{"compound": "Pr3WO6Cl3", "space_group": "P63/m", "method": "DFT-r2SCAN", "me* [m_0]": 4.70}
{"compound": "K2AgSbS4", "space_group": "#34", "observed": "volume = 27.04 Å³/atom (diffraction)", "method": "r²SCAN+rVV10", "atomic volume [Å3/atom]": 26}
{"compound": "Ti6CoGe2", "space_group": "P-62m", "method": "DFT-r2SCAN", "ρλ along the worst axis [×10⁻¹⁶ Ω m²]": 34.7}
{"compound": "Y2ScTe", "space_group": "Amm2", "method": "r²SCAN+rVV10", "Sc–Te nearest-neighbor distance [angstrom]": 2.92, "Y–Sc nearest-neighbor distance [angstrom]": 3.20, "Y–Te nearest-neighbor distance [angstrom]": 3.21}
{"compound": "α-magnesium pyrovanadate", "method": "DFT-r2SCAN", "first-order pressure coefficient of the electronic gap [meV/GPa]": 13.7, "calculated derivative of the band gap with respect to ln V [eV]": -1.38, "calculated direct band gap deformation potential ∂Eg,dir/∂ln V [eV]": -1.37, "inverse volume compressibility [GPa]": 101}
{"compound": "V4CrMn5", "space_group": "#123", "method": "r²SCAN + spin-orbit coupling", "spin magnetisation [T]": 0.13}
{"compound": "SrPdSnSi2", "space_group": "#107", "system": "119Sn Mössbauer spectrum", "method": "DFT-r2SCAN", "δ(Sn) relative to CaSnO3 or SnO2 [mm/s]": 1.97, "Mössbauer quadrupole splitting of tin [mm/s]": 0.64, "Vzz at the Sn nucleus [×10²¹ V/m²]": -7.67, "EFG asymmetry (Sn)": 0.00}
{"compound": "LuCm3V4O16", "space_group": "#21", "method": "DFT-r2SCAN", "E_above_hull [meV per atom]": 6, "cohesion energy [eV/atom]": 6.51, "ρ_calc [g cm⁻³]": 6.87, "total magnetic moment [μB per formula unit]": 7, "SOC-corrected formation energy [eV/atom]": -3.175}
{"compound": "PdCuAuIn", "space_group": "#47", "method": "DFT-r2SCAN", "remark": "metallic, and in good metals electrons carry most of the heat", "Wiedemann–Franz estimate of κe at room temperature [W/m-K]": 79, "bulk modulus divided by modulus of rigidity": 3.99, "P-wave velocity VP [km/s]": 3.90, "transverse elastic wave velocity vt [km/s]": 1.69, "mean sound velocity vm [km/s]": 1.91, "TD [K]": 226, "lower limit of lattice thermal conductivity [W/m-K]": 0.64}
{"compound": "La2MgZnTe5", "space_group": "#36", "method": "r²SCAN+rVV10", "first-order pressure coefficient of the electronic gap [meV/GPa]": -21.5, "calculated derivative of the band gap with respect to ln V [eV]": 1.13, "calculated direct band gap deformation potential ∂Eg,dir/∂ln V [eV]": 0.84, "inverse volume compressibility [GPa]": 52.5}
{"compound": "TiNbAl6", "space_group": "#123", "method": "DFT-r2SCAN", "DOS(EF) [per eV per atom]": 0.26}
{"compound": "KYbMo2O8", "space_group": "Pbcn", "method": "DFT-r2SCAN", "average Bader volume of K [Å^3]": 20.6, "average Bader volume of Yb [Å^3]": 11.8, "average Bader volume of Mo [Å^3]": 9.9, "average Bader volume of O [Å^3]": 15.5}